Crystal	Space group	Theory	Remark	Result	measured
orthorhombic CoScSi	Pnma, no. 62	LDA	-	a 6.361 Å; b lattice parameter 3.936 Å; c lattice constant 6.623 Å; ρ 5.287 g/cm3; ⟨dNN⟩ 2.404 Å	a = 6.401 Å (powder, Guinier X-ray diffraction, on the paper's own axes)
rock-salt HfN	Fm-3m	GGA-PBEsol	without LO-TO splitting	maximum zone-center phonon frequency (no LO-TO splitting) 513 1/cm	-